First-principles data

In the lab, MnPdGe (P-62m) shows a net moment of 1.17 μB/atom (at 6 K). Within r2SCAN, MnPdGe [Pnma] (remark: the magnetic order is undecided) is found to have a net magnetic moment of 0.00 μB/atom.
KLiNi₂O₄ [C2/m] was studied in r2SCAN+U, where its density equals 4.72 g/cm³ and its energy above competing phases equals 41 meV/atom.